formula; symmetry; system; theory; remark; result; lab value
BaTiO3 (barium titanate); Amm2; [001], [010] shear strain component = +2.25%; HISS; -; calculated smallest direct gap 4.848 eV; unstrained BaTiO3 (tetragonal, P4mm): smallest direct gap 3.13 eV (single crystal, 298 K, from k^2 extrapolation, optical absorption edge)
AlSe (aluminum monoselenide); R-3m; -; GW (G0W0 from r2SCAN); -; calculated smallest direct gap 3.561 eV; -
TiSiC2; R3m; +1% [0001] uniaxial strain; DFT (r2SCAN); -; calculated smallest direct gap 1.615 eV; -
ZnGeP2 (zinc germanium phosphide); P-4m2; -; HISS+SOC; -; calculated smallest direct gap 1.453 eV; ZnGeP2 (chalcopyrite, I-42d): smallest direct gap 2.37 eV (300 K, A transition, pseudodirect material)
Rb4HCl2Br; P2/m; +1% [100] uniaxial strain; rev-vdW-DF2; -; calculated smallest direct gap 3.608 eV; -
BaAsO3; Fm-3m; -; DFT (r2SCAN); -; calculated smallest direct gap 1.959 eV; -
ScYO3; R-3; -; PBEsol0; -; calculated smallest direct gap 7.011 eV; -
Ag2WS4 (silver tungsten sulfide); I-42m; +3% [100] uniaxial strain, lateral dimensions fixed; rVV10; -; calculated smallest direct gap 1.590 eV; -
ordered CdSe0.4Te0.6; R3m; -; PBEsol+U; doubtful: the gap is so narrow that the bands may be crossed or inverted; calculated smallest direct gap 0.118 eV; -
BaSrBiI; R3m; -; hybrid DFT (HSE06); -; "calculated smallest direct gap 1.745 eV; hole mass (harmonic mean over directions) 0.496 m_e"; -
CaSiTeO6; P-6c2; -; mBEEF; -; calculated smallest direct gap 4.388 eV; -
SnI2 (tin(II) iodide); P3m1; cell parameters taken from PbI2; AK13; -; calculated smallest direct gap 2.822 eV; SnI2 (layered 2H-PbI2 type (1T) monolayer, P-3m1): band gap 2.9 eV (monolayer, film, scanning tunnelling spectroscopy)